DFT results

crystal	space group	case	method	computed energy gap [eV]	experiment
(110)-oriented ZrGeTe4 surface	Cmc2_1	t_film = 3.8 Å	HSE06@PBE	1.99	bulk ZrGeTe4 (Cmc21): band gap 0.5 eV (photoresponse onset)